Calculated properties

## rhombohedral Pb$_{3}$Si$_{3}$N$_{8}$ [R3]
PBE+D3 results
calculated direct gap E$_{g}$,dir: 0.401 eV

## In3Ga2N5 [C2/m]
PBE results
calculated direct gap E$_{g}$,dir: 1.009 eV

## Ba2GaPO6 [Pmm2]
WC results
remark: doubtful: the gap is so narrow that the bands may be crossed or inverted
calculated direct gap E$_{g}$,dir: 1.222 eV

## monoclinic SnSSe [C2/m], [010] axis strained uniaxially by -1.5%
HSE06@PBE results
calculated direct gap E$_{g}$,dir: 1.703 eV

## orthorhombic ZrSi$_{2}$O$_{6}$ [C222], +4.5% (001) biaxial strain
PBE0@PBE results
calculated direct gap E$_{g}$,dir: 7.571 eV

## monoclinic GeSi$_{2}$O$_{6}$ [C2]
GW (G0W0 from PBE) results
calculated direct gap E$_{g}$,dir: 8.104 eV

## monoclinic NaLiP$_{2}$Se$_{4}$ [Cm], fixed NaLiAs$_{2}$Se$_{4}$ cell
PBEsol results
calculated direct gap E$_{g}$,dir: 0.334 eV

## Cd$_{2}$AsI, 2D sheet
PBE results
calculated direct gap E$_{g}$,dir: 0.286 eV

## ZrO2 [P42/nmc]
GW (G0W0 from LDA) results
calculated direct gap E$_{g}$,dir: 5.865 eV
measured: ZrO2 (tetragonal, P42/nmc): smallest direct gap = 5.87 eV (film, nanostructure, 5 nm layers in Al2O3 nanolaminate, Al2O3 absorption subtracted, optical transmission and reflection)

## beta-SnSe
rev-vdW-DF2 results
calculated direct gap E$_{g}$,dir: 0.309 eV
measured: SnSe (orthorhombic (GeS-type, Pnma)): smallest direct gap = 1.07 eV (single crystal, 20 K, photoreflectance)

## monoclinic ScIn$_{4}$Al$_{3}$N$_{8}$ [Pm], fixed ScGa$_{4}$Al$_{3}$N$_{8}$ cell
HSEsol results
calculated direct gap E$_{g}$,dir: 2.428 eV

## monoclinic In$_{2}$AlP$_{2}$As [Cm], [010] axis strained uniaxially by -2%
PBE0 results
calculated direct gap E$_{g}$,dir: 2.400 eV

## hexagonal SrHfO$_{3}$ [P6$_{3}$/mmc]
HSE06 results
calculated direct gap E$_{g}$,dir: 5.277 eV
measured: SrHfO3 (Pnma): band gap = 6.1 eV (film, spectroscopic ellipsometry)

## cubic KAgGeF$_{6}$ [F$\bar{4}$3m], fixed KAgSiF$_{6}$ cell
PBE results
calculated direct gap E$_{g}$,dir: 2.032 eV

## trigonal In$_{2}$Ga$_{2}$SSe$_{3}$ [P3m1]
vdW-DF results
calculated direct gap E$_{g}$,dir: 0.662 eV

## tetragonal ZnPbO$_{2}$ [P4mm], [100] axis strained uniaxially by +1%
rev-vdW-DF2 results
calculated direct gap E$_{g}$,dir: 1.839 eV

## monoclinic TaNbO$_{5}$ [P2$_{1}$/m], shear strain of +2.25% between the [001] and [010] directions
HSE06@PBE results
calculated direct gap E$_{g}$,dir: 4.659 eV

## ZrSSe, 2D sheet, in-plane strain: -1.6%, biaxial
WC+SOC results
calculated direct gap E$_{g}$,dir: 1.036 eV

## trigonal Ge$_{2}$As$_{2}$Te$_{5}$ [P$\bar{3}$m1], [11$\bar{2}$0] axis strained uniaxially by +3%
PBE0@PBE results
remark: doubtful: the step to a band edge, which was taken from another method's bands, may not hold here
calculated direct gap E$_{g}$,dir: 1.053 eV

## Al4HfTiO10 [Amm2], +2.4% biaxial strain in the (001) plane, other dimensions held
LAK results
calculated direct gap E$_{g}$,dir: 3.801 eV

## orthorhombic PdPBr [P2$_{1}$2$_{1}$2$_{1}$], under biaxial strain of -1.5% in the (100) plane, other dimensions fixed
PBE results
calculated direct gap E$_{g}$,dir: 0.364 eV

## tetragonal Ba$_{2}$SrTi$_{3}$O$_{9}$ [P4mm], -1.6% (001) biaxial strain
revPBE results
calculated direct gap E$_{g}$,dir: 2.539 eV

## hexagonal CdS [P6$_{3}$mc], +1% (10$\bar{1}$0) biaxial strain
HSE06@PBE results
calculated direct gap E$_{g}$,dir: 1.978 eV
measured: unstrained CdS (sphalerite, F-43m): band gap = 2.4 eV

## trigonal Hf$_{2}$ZrSe$_{6}$ [P$\bar{3}$m1], under biaxial strain of +2.4% in the (0001) plane, other dimensions fixed
PBE0 results
calculated direct gap E$_{g}$,dir: 2.318 eV